PtCu (P4/mmm) by DFT (r2SCAN) => bulk modulus B0 215 GPa
B2 NiMn (Pm-3m) by DFT (r2SCAN) => bulk modulus B0 152 GPa
orthorhombic Bi2CaO6 (Pnma) by DFT (r2SCAN) => bulk modulus B0 113 GPa
orthorhombic lanthanum gallate by r²SCAN+U => bulk modulus B0 180 GPa; vs lab value: bulk modulus 165 GPa (second-order Birch-Murnaghan fit to published V-P data)
CaThN2 (R-3m) by DFT (r2SCAN) => bulk modulus B0 129 GPa
rhombohedral Hf2Y3CsO9 (R-3m) by r²SCAN+rVV10 => bulk modulus B0 127 GPa
trigonal indium monoselenide (P-3m1) by DFT (r2SCAN) => bulk modulus B0 19 GPa; vs lab value: InSe (phase not stated): bulk modulus 24 GPa
tetragonal Al4GaCo2Zr (I4/mmm) by DFT (r2SCAN) => bulk modulus B0 133 GPa
rhombohedral ZnCdCa3As2Se2 (R3m) by DFT (r2SCAN) => bulk modulus B0 56 GPa
monoclinic AlCuPt4 (C2/m) by DFT (r2SCAN) => bulk modulus B0 232 GPa
monoclinic Bi17RhMg18BaNa17 (Cm) by r²SCAN+rVV10 => bulk modulus B0 28 GPa
tetragonal Ga2BAs3 (P42/mnm) by DFT (r2SCAN) => bulk modulus B0 82 GPa
orthorhombic niobium pentoxide (P21212) by DFT (r2SCAN) => bulk modulus B0 138 GPa
Ca5Ge2Po2 (Cmce) by DFT (r2SCAN) => bulk modulus B0 41 GPa
orthorhombic AlAgMg (Cmcm) by DFT (r2SCAN) => bulk modulus B0 82 GPa
orthorhombic TaSr2Na3O6 (Fddd) by DFT (r2SCAN) => bulk modulus B0 88 GPa